{"formula": "Y2CI2", "sg": "R-3m", "xc": "HSE06+D3(BJ)", "computed widest gap near the Fermi level [eV]": 1.039, "computed gap between filled and empty levels [eV]": 1.039}
{"formula": "KPbP", "sg": "P63mc", "xc": "r2SCAN meta-GGA", "computed widest gap near the Fermi level [eV]": 0.735, "computed gap between filled and empty levels [eV]": 0.735}
{"formula": "LiBa2AlS4", "sg": "P21/m", "xc": "B3PW91", "computed widest gap near the Fermi level [eV]": 3.672, "computed gap between filled and empty levels [eV]": 3.672}
{"formula": "Rb2NiBr5", "sg": "I4mm", "xc": "r2SCAN meta-GGA", "computed widest gap near the Fermi level [eV]": 0.569, "computed gap between filled and empty levels [eV]": 0.569}
{"formula": "SnGeSi4N8", "sg": "Pm", "case": "substitutional gallium on the silicon site (site 3 of 4), 1 in 8", "xc": "HSE06 hybrid DFT", "computed widest gap near the Fermi level [eV]": 3.233, "computed gap between filled and empty levels [eV]": 0.000, "net spin moment of the cell [μB]": 0.999, "largest spin moment on one atom [μB]": 0.312}
{"formula": "SrCaPI", "sg": "R3m", "xc": "HSE06 hybrid DFT", "computed widest gap near the Fermi level [eV]": 2.417, "computed gap between filled and empty levels [eV]": 2.417}
{"formula": "InAl2PAs2", "sg": "P3m1", "case": "Sn substituting for Al (site 4 of 4), 1 in 16", "xc": "r2SCAN meta-GGA", "computed widest gap near the Fermi level [eV]": 0.281}
{"formula": "M-YTaO4", "sg": "C2/c", "experimental value": "band gap = 5.0 eV (transmittance)", "xc": "DFT-LDA", "computed widest gap near the Fermi level [eV]": 3.975, "computed gap between filled and empty levels [eV]": 3.975}
{"formula": "LiBa2CuP2", "sg": "P-6m2", "xc": "PBE0", "computed widest gap near the Fermi level [eV]": 1.667, "computed gap between filled and empty levels [eV]": 1.667}
{"formula": "In2Al4P5As", "sg": "P3m1", "case": "substitutional tin on the indium site (site 1 of 2), 25% Sn", "xc": "DFT-LDA", "remark": "doubtful", "computed widest gap near the Fermi level [eV]": 0.251}
{"formula": "MgCuVO4", "sg": "Cmcm", "case": "substitutional titanium on the vanadium site, 1 in 6", "xc": "HSE06 hybrid DFT", "computed widest gap near the Fermi level [eV]": 1.760, "computed gap between filled and empty levels [eV]": 0.077, "net spin moment of the cell [μB]": 1, "largest spin moment on one atom [μB]": 0.399}
{"formula": "BaSrAg2Te2F2", "sg": "P4mm", "xc": "HSE06 hybrid DFT", "computed widest gap near the Fermi level [eV]": 2.294, "computed gap between filled and empty levels [eV]": 2.294}
{"formula": "hexagonal ZnTiO3", "case": "substitutional arsenic on the zinc site, 1 in 8", "experimental value": "undoped ZnTiO3 (R-3): band gap = 3.06 eV", "xc": "HSE06 hybrid DFT", "computed widest gap near the Fermi level [eV]": 2.435, "computed gap between filled and empty levels [eV]": 0.439, "net spin moment of the cell [μB]": 1, "largest spin moment on one atom [μB]": 0.630}
{"formula": "Fr2NaAlCl6", "sg": "Fm-3m", "case": "substitutional lead on the sodium site, 1 in 4", "xc": "DFT-LDA", "computed widest gap near the Fermi level [eV]": 3.575, "computed gap between filled and empty levels [eV]": 0.000}
{"formula": "Ga5Al3Te3Se5", "sg": "P3m1", "xc": "DD-r²SCANH", "computed widest gap near the Fermi level [eV]": 1.500, "computed gap between filled and empty levels [eV]": 1.500}
{"formula": "Ga6AlP2As5", "sg": "Cm", "xc": "r2SCAN meta-GGA", "computed widest gap near the Fermi level [eV]": 1.492, "computed gap between filled and empty levels [eV]": 1.492}
{"formula": "ordered chalcopyrite ZnSnP2", "experimental value": "band gap = 1.45 eV (chalcopyrite, 300 K, direct, undoped)", "xc": "HSE06 hybrid DFT", "computed widest gap near the Fermi level [eV]": 1.717, "computed gap between filled and empty levels [eV]": 1.717}
{"formula": "KNa2VO4", "sg": "I-42m", "xc": "CAM-B3LYP", "computed widest gap near the Fermi level [eV]": 8.902, "computed gap between filled and empty levels [eV]": 8.902}
{"formula": "ScInO3", "sg": "R3", "case": "substitutional phosphorus on the oxygen site (site 2 of 2), 1 in 24", "xc": "DFT (PBEsol)", "computed widest gap near the Fermi level [eV]": 0.999, "computed gap between filled and empty levels [eV]": 0.369}
{"formula": "Mg5ZnN4", "sg": "Pmmn", "case": "substitutional oxygen on the nitrogen site (6-fold site), 1 in 16", "xc": "HSE06 hybrid DFT", "computed widest gap near the Fermi level [eV]": 1.681, "computed gap between filled and empty levels [eV]": 0.000}
{"formula": "monoclinic Y2O3", "sg": "C2/m", "case": "Ge substituting for O (site 3 of 5), 1 in 27", "experimental value": "undoped Y2O3 (Ia-3): band gap = 5.6 eV (approximate value)", "xc": "r2SCAN meta-GGA", "computed widest gap near the Fermi level [eV]": 1.775, "computed gap between filled and empty levels [eV]": 0.739}
{"formula": "Ca2Rh3AgO8", "sg": "R3m", "xc": "HSE12s", "computed widest gap near the Fermi level [eV]": 2.357}
{"formula": "Zn3AsBr2I", "sg": "Pm", "case": "neutral Br-on-As antisite, 28-atom cell", "xc": "HSE06 hybrid DFT", "computed widest gap near the Fermi level [eV]": 1.572, "computed gap between filled and empty levels [eV]": 1.572}
{"formula": "ThFeH6", "sg": "R-3m", "case": "neutral vacancy on the thorium sublattice, 32-atom cell", "xc": "HSE06 hybrid DFT", "computed widest gap near the Fermi level [eV]": 2.569, "computed gap between filled and empty levels [eV]": 2.569}
{"formula": "AgNCO", "sg": "Cmcm", "experimental value": "optical gap = 4.0 eV (optical)", "xc": "HSE06+D3(BJ)", "computed widest gap near the Fermi level [eV]": 3.491, "computed gap between filled and empty levels [eV]": 3.491}
{"formula": "Ba2Sc2O5", "sg": "Cm", "case": "substitutional fluorine on the oxygen site (4-fold site), 1 in 20", "xc": "evGW@r²SCAN", "remark": "doubtful: the cell, or its vacuum, may be too small for this result", "computed widest gap near the Fermi level [eV]": 2.068, "computed gap between filled and empty levels [eV]": 2.068}
{"formula": "AgSbS2", "sg": "Pnma", "case": "substitutional lead on the antimony site, 1 in 8", "experimental value": "undoped AgSbS2 (miargyrite, monoclinic, Cc): band gap = 1.72 eV (powder, diffuse reflectance spectroscopy)", "xc": "HSE06 hybrid DFT", "computed widest gap near the Fermi level [eV]": 1.687, "computed gap between filled and empty levels [eV]": 0.000}
{"formula": "Zr3GeO8", "sg": "I-42m", "case": "substitutional rhodium on the zirconium site (8-fold site), 1 in 6", "xc": "TASK", "computed widest gap near the Fermi level [eV]": 2.192, "computed gap between filled and empty levels [eV]": 0.282}
{"formula": "scheelite-type YVO4", "case": "substitutional bismuth on the yttrium site, 25% Bi", "experimental value": "undoped YVO4 (I41/amd): band gap = 3.5 eV (host of activated phosphor)", "xc": "r²SCAN+D3(BJ)", "computed widest gap near the Fermi level [eV]": 2.798, "computed gap between filled and empty levels [eV]": 2.798}
{"formula": "ZrTiGe2O8", "sg": "Cm", "xc": "MS1", "computed widest gap near the Fermi level [eV]": 3.402, "computed gap between filled and empty levels [eV]": 3.402}
{"formula": "Be3Zn3SeTe5", "sg": "P3m1", "case": "substitutional magnesium on the beryllium site (site 1 of 3), 1 in 9", "xc": "HSE06 hybrid DFT", "computed widest gap near the Fermi level [eV]": 1.968, "computed gap between filled and empty levels [eV]": 1.968}
{"formula": "Be3HgZn2Te6", "sg": "P3m1", "case": "neutral vacancy on the tellurium sublattice (next to 3 Be and 1 Zn), 36-atom cell", "xc": "DSH", "computed widest gap near the Fermi level [eV]": 1.344, "computed gap between filled and empty levels [eV]": 1.344}